Relaxed structures from a DFT study of Li on In's site in ZnInGaO4 (R3m)

They can include metastable forms and reference structures, such as a clean host or a free molecule. Learned potentials proposed many of the starting structures, and made any amorphous part.

A periodic cell (Ga9In8LiO36Zn9), relaxed in r2SCAN with forces of up to 0.24 eV/Å left:
63
Lattice="-4.966 -8.6013 0 4.966 -8.6013 0 -1.6553 -4.7785 8.5883" pbc="T T T"
Zn -0.012 -5.716 -0.001
Zn 3.254 -11.444 0.11
Zn -1.696 -8.545 0.057
O 0.021 -15.271 0.32
O 0.012 -9.516 0.52
O -0.014 -3.796 0.522
O -1.681 -12.468 0.604
O 1.594 -12.453 0.59
O -3.359 -9.556 0.574
O 3.327 -9.492 0.58
O -1.739 -6.589 0.591
O 1.688 -6.639 0.564
Ga 0.024 -15.301 2.156
O 3.302 -11.452 2.419
O -1.652 -8.559 2.412
Ga 1.617 -12.386 2.519
O -3.301 -11.487 2.498
O -0.04 -11.434 2.502
Ga -3.301 -9.549 2.549
Ga -0.001 -9.517 2.495
O 1.644 -8.553 2.483
Ga -1.671 -6.658 2.531
Ga 1.686 -6.658 2.537
O 0.008 -5.727 2.462
Ga 0.001 -3.813 2.501
O 0.024 -17.09 2.592
O -1.526 -14.403 2.611
Ga -1.655 -12.454 2.563
Ga 3.313 -9.503 2.556
O 1.527 -14.358 2.739
O -1.685 -18.142 4.427
O -4.987 -12.433 4.432
O 1.664 -12.312 4.435
O -3.214 -9.597 4.427
O -0.006 -9.513 4.435
O -3.287 -15.204 4.469
O -1.65 -12.498 4.51
O -1.634 -6.673 4.455
Li -0.003 -17.59 5.254
In 1.716 -14.183 5.402
In -3.327 -11.43 5.506
In -0.025 -11.41 5.514
In 3.347 -11.365 5.531
In -1.682 -8.61 5.505
In 1.685 -8.563 5.493
In 0.01 -5.713 5.546
O 0.643 -15.915 5.749
In -1.711 -14.32 5.785
O -4.938 -10.487 6.495
O 1.626 -10.482 6.549
O -1.665 -4.729 6.537
O 0.031 -13.32 6.568
O -1.653 -10.508 6.621
O -0.047 -7.63 6.585
O -1.898 -16.148 6.68
O -3.378 -13.295 6.673
O -3.177 -7.571 6.713
Zn -4.928 -10.422 8.365
Zn 1.611 -10.463 8.463
Zn -1.657 -4.834 8.465
Zn -1.707 -16.238 8.574
Zn 0.018 -13.332 8.568
Zn 0.01 -7.648 8.553

A periodic cell (Ga25In24LiO100Zn25), relaxed in r2SCAN:
175
Lattice="-8.2766 -4.7785 8.5883 0 9.557 8.5883 -8.2766 4.7785 -8.5883" pbc="T T T"
Ga -8.261 6.665 -6.408
Ga -9.928 3.843 -6.011
Ga -6.624 3.827 -6.018
O -8.268 4.877 -5.974
O -6.556 3.735 -4.139
O -9.979 3.793 -4.125
Li -8.298 4.33 -3.248
In -13.229 1.925 -3.09
In -3.329 1.903 -3.079
In -4.984 4.73 -3.119
In -6.549 7.78 -3.099
In -9.919 1.943 -3.035
In -6.643 1.918 -3.027
In -11.558 4.777 -3.047
In -8.302 10.553 -3.016
O -7.6 6.02 -2.846
In -10.008 7.654 -2.842
O -8.277 2.79 -1.993
O -4.934 2.849 -1.974
O -11.625 2.854 -1.969
O -8.27 8.628 -2.019
O -6.457 5.74 -1.886
O -10.173 5.839 -1.91
Zn -8.295 2.877 -0.082
Zn -13.268 0.026 0.004
Zn -9.934 0.026 -0.028
Zn -6.622 0.026 -0.026
Zn -3.293 0.023 0.006
Zn -11.611 2.874 -0.012
Zn -4.955 2.868 -0.013
Zn -9.962 5.721 -0.018
Zn -8.284 8.597 -0.016
Zn -4.97 8.588 -0.005
Zn -6.626 11.481 0.014
Zn -6.675 5.711 0.082
O -9.955 1.93 0.549
O -6.624 1.936 0.545
O -4.972 4.785 0.55
O -6.633 7.646 0.541
O -9.944 7.66 0.542
O -8.29 10.507 0.518
O -13.314 1.956 0.596
O -3.262 1.951 0.584
O -11.629 4.77 0.574
O -8.323 4.765 0.567
O -6.632 11.456 2.437
Ga -11.588 -0.947 2.494
Ga -8.278 -0.942 2.49
Ga -4.961 -0.934 2.51
O -13.239 0.023 2.484
O -9.935 0.011 2.479
O -6.623 0.014 2.488
O -3.31 0.028 2.481
Ga -9.944 1.922 2.504
Ga -6.624 1.927 2.5
O -11.611 2.868 2.512
O -8.288 2.867 2.511
O -4.952 2.869 2.493
Ga -14.927 4.781 2.529
Ga -11.611 4.781 2.529
Ga -8.306 4.773 2.525
Ga -4.971 4.774 2.525
O -13.273 5.731 2.511
O -9.957 5.74 2.505
O -6.636 5.726 2.479
O -3.295 5.706 2.521
Ga -13.26 7.645 2.515
Ga -6.633 7.644 2.519
Ga -3.316 7.627 2.508
Ga -9.947 7.652 2.511
O -11.607 8.609 2.473
O -8.285 8.591 2.48
O -4.969 8.588 2.475
Ga -11.588 10.532 2.516
Ga -8.285 10.505 2.504
Ga -4.979 10.507 2.506
O -9.927 11.475 2.456
Ga -13.268 1.92 2.55
Ga -3.282 1.923 2.557
O -1.528 2.796 2.644
Ga -1.646 4.737 2.567
O -15.021 2.825 2.719
O -11.577 -0.961 4.435
O -8.282 -0.939 4.437
O -8.284 10.495 4.44
O -4.954 -0.931 4.452
O -13.231 1.926 4.489
O -9.941 1.921 4.463
O -6.629 1.934 4.454
O -3.305 1.966 4.482
O -1.663 4.726 4.522
O -11.605 4.787 4.481
O -8.29 4.79 4.47
O -4.987 4.786 4.471
O -14.9 4.861 4.476
O -6.629 7.643 4.461
O -3.323 7.643 4.461
O -13.239 7.67 4.468
O -9.949 7.658 4.46
O -11.581 10.518 4.458
O -4.975 10.496 4.453
In -8.282 -2.86 5.475
In -9.939 0.008 5.507
In -6.624 0.016 5.492
In -8.285 2.87 5.534
In -6.635 5.744 5.547
In -3.336 5.749 5.547
In -9.939 5.751 5.534
In -14.895 8.618 5.522
In -8.287 8.618 5.529
In -4.979 8.61 5.546
In -1.677 8.611 5.522
In -11.577 2.865 5.562
In -4.985 2.868 5.556
In -13.226 5.789 5.569
In -11.586 8.633 5.553
O -9.934 -1.912 6.536
O -6.628 -1.903 6.521
O -11.598 0.933 6.591
O -8.29 0.947 6.602
O -5.016 0.953 6.597
O -9.934 3.832 6.604
O -6.646 3.83 6.603
O -13.227 3.863 6.609
O -14.904 6.724 6.62
O -11.578 6.72 6.609
O -8.289 6.704 6.594
O -4.984 6.708 6.603
O -1.679 6.718 6.617
O -6.622 9.545 6.6
O -13.262 9.583 6.614
O -9.94 9.562 6.599
O -3.306 9.565 6.615
O -3.391 3.889 6.652
Zn -6.579 -1.87 8.438
Zn -9.972 -1.887 8.463
Zn -11.587 0.928 8.561
Zn -8.299 0.936 8.569
Zn -4.979 0.947 8.556
Zn -9.941 3.816 8.572
Zn -6.641 3.819 8.568
Zn -3.342 3.834 8.618
Zn -11.591 6.705 8.578
Zn -8.282 6.704 8.557
Zn -4.976 6.715 8.57
Zn -1.67 6.712 8.602
O -8.262 -2.859 8.925
O -11.59 2.837 9.128
O -8.289 2.842 9.134
O -4.997 2.85 9.139
O -13.24 5.728 9.118
O -9.933 5.732 9.12
O -6.629 5.737 9.122
O -3.33 5.758 9.138
O -11.601 8.624 9.119
O -8.279 8.613 9.12
O -4.96 8.628 9.13
O -9.937 -0.052 9.177
O -6.646 -0.047 9.171
O -14.929 8.632 9.175
O -1.623 8.64 9.177
O -8.3 0.949 11.104
Ga -8.292 2.865 11.1
O -9.945 3.819 11.07
O -6.639 3.824 11.081
Ga -9.942 5.736 11.08
Ga -6.624 5.742 11.082
O -11.599 6.694 11.059
O -8.284 6.698 11.076
O -4.973 6.708 11.081
O -9.948 5.731 13.027
O -6.617 5.737 13.03
O -8.291 2.869 13.051
O -8.285 4.786 15.135
Zn -8.275 4.719 17.07

A periodic cell (Ga9In8LiO36Zn9), relaxed in HSE06 with forces of up to 0.21 eV/Å left:
63
Lattice="-4.966 -8.6013 0 4.966 -8.6013 0 -1.6553 -4.7785 8.5883" pbc="T T T"
Zn 3.263 -11.445 0.119
Zn -1.695 -8.548 0.053
O 0.013 -15.275 0.326
O 0.01 -9.51 0.534
O -0.011 -3.799 0.536
O -1.681 -12.459 0.598
O 1.601 -12.444 0.586
O -3.35 -9.552 0.58
O 3.326 -9.498 0.585
O -1.723 -6.6 0.589
O 1.682 -6.644 0.565
Ga 0.015 -15.296 2.154
O 3.293 -11.456 2.438
O -1.65 -8.557 2.432
Ga 1.609 -12.397 2.515
O -3.308 -11.485 2.495
O -0.037 -11.432 2.507
Ga -3.304 -9.545 2.549
Ga -0.001 -9.515 2.504
O 1.643 -8.552 2.49
Ga -1.677 -6.657 2.527
Ga 1.679 -6.659 2.539
O 0.002 -5.729 2.468
Ga -0.003 -3.815 2.508
O 0.016 -17.089 2.588
O -1.538 -14.396 2.598
Ga -1.658 -12.444 2.556
Ga 3.308 -9.506 2.561
O 1.522 -14.363 2.703
O -1.691 -18.143 4.429
O -4.985 -12.43 4.434
O 1.655 -12.335 4.433
O -3.196 -9.609 4.417
O 0.007 -9.515 4.441
O -1.644 -6.66 4.449
O -3.287 -15.203 4.467
O -1.654 -12.488 4.503
Li 0.012 -17.602 5.268
In 1.723 -14.18 5.43
In -3.327 -11.424 5.503
In -0.024 -11.412 5.512
In 3.343 -11.373 5.515
In -1.665 -8.608 5.488
In 1.691 -8.555 5.499
In 0.006 -5.715 5.53
O 0.71 -15.933 5.757
In -1.739 -14.283 5.782
O -4.946 -10.522 6.506
O 1.632 -10.482 6.543
O -1.66 -4.733 6.538
O 0.015 -13.324 6.559
O -1.647 -10.508 6.605
O -0.044 -7.622 6.571
O -1.92 -16.104 6.684
O -3.39 -13.287 6.661
O -3.154 -7.608 6.71
Zn -4.93 -10.431 8.382
Zn 1.609 -10.463 8.466
Zn 0.001 -7.643 8.547
Zn -1.654 -4.831 8.473
Zn -1.704 -16.23 8.575
Zn 0.017 -13.336 8.571
Zn -1.665 -10.488 8.579

A periodic cell (Ga9In8LiO36Zn9), relaxed in DD-RSH-CAM with forces of up to 0.13 eV/Å left:
63
Lattice="-4.966 -8.6013 0 4.966 -8.6013 0 -1.6553 -4.7785 8.5883" pbc="T T T"
Zn 3.268 -11.448 0.136
Zn -1.695 -8.547 0.059
O 0.008 -15.273 0.333
O 0.006 -9.508 0.548
O -0.008 -3.8 0.549
O -1.68 -12.456 0.603
O 1.601 -12.442 0.591
O -3.347 -9.549 0.589
O 3.322 -9.5 0.589
O -1.721 -6.602 0.596
O 1.678 -6.644 0.569
Ga 0.013 -15.296 2.154
O 3.293 -11.454 2.441
O -1.648 -8.555 2.441
Ga 1.611 -12.398 2.518
O -3.307 -11.486 2.491
O -0.035 -11.434 2.504
Ga 0.001 -9.513 2.507
O 1.648 -8.551 2.487
Ga -1.674 -6.657 2.529
Ga 1.677 -6.659 2.536
O 0.003 -5.728 2.47
Ga 0.001 -3.816 2.51
O 0.018 -17.093 2.569
O -1.541 -14.394 2.579
Ga -1.66 -12.443 2.553
Ga -3.299 -9.547 2.55
Ga 3.308 -9.504 2.561
O 1.527 -14.361 2.67
O -1.697 -18.144 4.43
O -4.989 -12.428 4.428
O 1.65 -12.346 4.436
O -3.187 -9.616 4.415
O 0.01 -9.517 4.438
O -3.292 -15.204 4.461
O -1.656 -12.486 4.499
O -1.652 -6.651 4.451
Li 0.022 -17.603 5.279
In 1.726 -14.175 5.453
In -3.327 -11.427 5.5
In -0.025 -11.413 5.505
In 3.339 -11.377 5.504
In -1.657 -8.608 5.476
In 1.688 -8.552 5.5
In 0.002 -5.712 5.52
O 0.755 -15.946 5.782
In -1.759 -14.269 5.779
O 0.005 -13.328 6.547
O -4.951 -10.545 6.501
O 1.632 -10.483 6.529
O -1.659 -4.732 6.536
O -1.646 -10.508 6.592
O -0.045 -7.619 6.557
O -1.946 -16.082 6.684
O -3.4 -13.283 6.651
O -3.125 -7.625 6.715
Zn -4.935 -10.436 8.387
Zn 1.607 -10.463 8.465
Zn -1.652 -4.823 8.482
Zn -1.706 -16.225 8.58
Zn 0.01 -13.335 8.58
Zn -1.667 -10.487 8.581
Zn 0 -7.64 8.551

A periodic cell (Ga9In8LiO36Zn9, net moment 2 μB), relaxed in DD-RSH-CAM with forces of up to 0.11 eV/Å left:
63
Lattice="-4.966 -8.6013 0 4.966 -8.6013 0 -1.6553 -4.7785 8.5883" pbc="T T T"
Zn 0.001 -11.485 0.183
Zn 3.312 -11.475 0.209
O -0.013 -15.305 0.618
O 1.654 -12.459 0.587
O -1.679 -12.438 0.59
O -3.318 -9.556 0.569
O 0.002 -9.543 0.561
O 3.312 -9.53 0.609
O -1.651 -6.691 0.582
O 1.661 -6.689 0.566
O 0.025 -3.838 0.59
Ga -1.673 -12.42 2.544
O -3.312 -11.471 2.513
O 0.002 -11.472 2.457
O 3.316 -11.482 2.462
Ga -3.291 -9.566 2.539
Ga -0.001 -9.548 2.509
O -1.642 -8.599 2.503
O 1.636 -8.589 2.51
Ga -1.65 -6.695 2.522
Ga 1.654 -6.69 2.521
O 0.005 -5.749 2.521
O 0.009 -17.212 2.597
Ga -0.001 -15.292 2.569
O -1.661 -14.331 2.555
O 1.661 -14.338 2.57
Ga 1.659 -12.434 2.558
Ga 3.294 -9.549 2.561
Ga 0.018 -3.839 2.551
O -0.001 -9.597 4.442
O -1.714 -18.173 4.46
O -3.301 -15.306 4.478
O -0.003 -15.286 4.517
O -4.974 -12.445 4.466
O -1.648 -12.376 4.474
O 1.657 -12.372 4.474
O -3.253 -9.563 4.466
O -1.66 -6.708 4.479
Li 0.022 -17.304 4.693
In -1.64 -14.286 5.442
In 1.638 -14.291 5.439
In 1.635 -8.643 5.446
In -1.64 -8.643 5.455
In -0.003 -5.734 5.545
In -0.001 -11.461 5.58
In -3.348 -11.417 5.56
In 3.342 -11.421 5.572
O -3.287 -13.405 6.566
O 0.003 -13.378 6.578
O -4.971 -10.681 6.646
O -1.645 -10.494 6.6
O 1.643 -10.493 6.602
O -0.002 -7.669 6.559
O -1.691 -4.806 6.574
O -1.892 -16.112 6.753
O -3.078 -7.5 6.768
Zn -4.974 -10.544 8.55
Zn -3.305 -19.118 8.585
Zn -3.317 -13.371 8.553
Zn 0.004 -13.374 8.566
Zn 3.308 -13.371 8.56
Zn -1.656 -10.515 8.578
Zn -0.003 -7.65 8.555

A periodic cell (Ga9In8LiO36Zn9, charge +1, net moment 3 μB), relaxed in DD-RSH-CAM with forces of up to 0.16 eV/Å left:
63
Lattice="-4.966 -8.6013 0 4.966 -8.6013 0 -1.6553 -4.7785 8.5883" pbc="T T T"
Zn 1.652 -14.36 0.194
Zn -0.01 -11.466 0.181
Zn 3.326 -11.462 0.204
O -0.022 -15.312 0.608
O -1.682 -12.443 0.574
O 1.659 -12.435 0.573
O -3.315 -9.56 0.565
O -0.002 -9.529 0.568
O 3.313 -9.531 0.61
O -1.635 -6.704 0.593
O 1.652 -6.692 0.567
O 0.023 -3.84 0.593
O 0 -11.469 2.438
O -1.664 -14.337 2.54
O 1.662 -14.338 2.506
Ga -1.664 -12.431 2.518
Ga 1.649 -12.424 2.548
O -3.306 -11.474 2.539
O 3.314 -11.479 2.49
Ga -3.296 -9.569 2.533
Ga -0.002 -9.548 2.513
O -1.652 -8.606 2.534
O 1.649 -8.597 2.538
Ga -1.637 -6.703 2.543
Ga 1.654 -6.692 2.521
O 0.007 -5.742 2.547
Ga 0.019 -3.838 2.544
O 0.009 -17.211 2.583
Ga -0.014 -15.293 2.564
Ga 3.301 -9.549 2.562
O 0 -9.609 4.446
O -1.665 -18.175 4.495
O -3.296 -15.301 4.486
O 0.004 -15.28 4.498
O -4.975 -12.408 4.484
O -1.61 -12.404 4.451
O 1.624 -12.406 4.456
O -3.299 -9.566 4.495
O -1.677 -6.697 4.487
Li 0.014 -17.23 4.608
In -1.631 -14.302 5.446
In -3.264 -11.464 5.442
In -1.641 -8.648 5.447
In 1.634 -8.644 5.442
In 1.627 -14.306 5.464
In 3.266 -11.467 5.467
In 0 -5.739 5.545
In -0.003 -11.466 5.591
O -3.298 -13.363 6.548
O 0 -13.387 6.581
O -1.668 -10.51 6.581
O 1.663 -10.511 6.582
O -0.006 -7.669 6.552
O -1.675 -4.769 6.56
O -1.885 -16.119 6.748
O -4.966 -10.781 6.759
O -3.073 -7.51 6.766
Zn -3.313 -13.375 8.549
Zn -0.006 -7.653 8.55
Zn 0.004 -13.375 8.569
Zn 3.305 -13.38 8.56
Zn -1.654 -10.517 8.57
Zn 1.65 -10.524 8.572
